How well do first-principles methods describe AlSe4Cl4 (Pca21)?

Volume: calculated: HSE06 hybrid DFT 32.49 Å³/atom | expt.: 29.23 Å³/atom (diffraction)